* InScSe2 (space group I4/mcm): PET-OMAD-S (machine-learned potential) volume 25.8 Å³ per atom
* orthorhombic GaAlNP (space group #25), uniaxial strain ε = +0.5% along [100]: PBE volume 15.5 Å³ per atom
* orthorhombic In6P5As (space group #21), -0.8% isotropic strain within the (001) plane: r²SCAN volume 26.0 Å³ per atom
* LaAgTi2O6 (space group P4/mmm): MACE-MPA-0 (machine-learned potential) volume 12.1 Å³ per atom
* orthorhombic Cu2HOI (space group #62), at 8 GPa: PBEsol volume 13.2 Å³ per atom
* orthorhombic Ti2HfCN2 (space group #71), at 8 GPa: PET-OMAD-S (machine-learned potential) volume 10.0 Å³ per atom
* SnGe2Si (space group Cm), Cm order with 62% unlike pairs: PBE volume 25.8 Å³ per atom
* monoclinic strontium praseodymium manganese oxide (Sr2PrMn3O9) (space group #15): PBE+U volume 11.8 Å³ per atom
* cubic Sc6Lu2CN (space group #225): r²SCAN volume 20.2 Å³ per atom
* monoclinic zirconium diselenide (ZrSe2) (space group #14): MACE-MPA-0 (machine-learned potential) volume 23.5 Å³ per atom
* hexagonal rubidium manganese vanadium oxide (RbMn3VO9) (space group #188): PBE+U volume 16.3 Å³ per atom
* orthorhombic ordered GaP0.25As0.75 (space group #38), -1.5% isotropic strain within the (001) plane: GFN1-xTB (tight binding) volume 23.3 Å³ per atom
* monoclinic ordered WS0.75Se1.25 (space group #8): GFN1-xTB (tight binding) volume 18.1 Å³ per atom
* monoclinic Zn2SO (space group #8): PBEsol volume 15.1 Å³ per atom
* tetragonal ordered Ba0.5Ca0.5HfO3 (space group #123), at 10 GPa: r²SCAN volume 13.3 Å³ per atom
* rhombohedral indium gallium aluminum phosphide (InGa4AlP6) (space group #146), -1% isotropic strain within the (0001) plane: GFN1-xTB (tight binding) volume 22.4 Å³ per atom
* B2 ScRu (space group #221): MACE-MPA-0 (machine-learned potential) volume 16.6 Å³ per atom [observed: volume = 16.43 Å³/atom (diffraction)]
* monoclinic potassium strontium iron arsenide (KSrFe4As4) (space group #12), uniaxial strain ε = +1% along [001]: LAK volume 19.3 Å³ per atom
* trigonal ordered Mg0.5Zn0.5Te (space group #156): PET-OMat-S+D3(BJ) (machine-learned potential) volume 30.6 Å³ per atom
* tetragonal barium lead zirconium oxide (BaPbZr2O6) (space group #107), +0.8% isotropic strain within the (001) plane: PET-OMAD-S (machine-learned potential) volume 14.7 Å³ per atom
* orthorhombic intermetallic FePtPdNi (space group #47), uniaxial strain ε = -2% along [001]: PBE volume 13.6 Å³ per atom
* InAlSb2 (space group P-4m2), -1.5% biaxial strain in the (001) plane: PET-MAD-S 1.6 (machine-learned potential) volume 31.7 Å³ per atom
* chalcostibite CuSbS2 (space group Pnma): PBE volume 21.3 Å³ per atom [observed: volume = 20.70 Å³/atom (diffraction)]
* rhombohedral vanadium tantalum oxide (VTaO4) (space group #166): r²SCAN volume 9.8 Å³ per atom
* cubic ordered Zn2Sn0.5Si0.5O4 (space group #216): PET-OMat-S (machine-learned potential) volume 11.1 Å³ per atom
* CuPt-ordered GaP0.5As0.5, uniaxial strain ε = +1% along [11-20]: GFN1-xTB (tight binding) volume 23.3 Å³ per atom
* orthorhombic cadmium manganese telluride (Cd3MnTe4) (space group #25): PBEsol volume 32.9 Å³ per atom
* orthorhombic intermetallic Cu2FeSn (space group #38), at 4 GPa: PBE volume 13.9 Å³ per atom
* monoclinic Rb12IClBr10 (space group #12): r²SCAN volume 35.5 Å³ per atom
* matlockite PbFCl, at 6 GPa: PBEsol volume 18.2 Å³ per atom [observed: PbFCl (P4/nmm) at ambient pressure: volume = 20.40 Å³/atom (diffraction)]
* TaWIr3Cu (space group R3m): MACE-MPA-0 (machine-learned potential) volume 15.1 Å³ per atom
* trigonal GaAl2PAs2 (space group #156): SevenNet-l3i5 (machine-learned potential) volume 22.6 Å³ per atom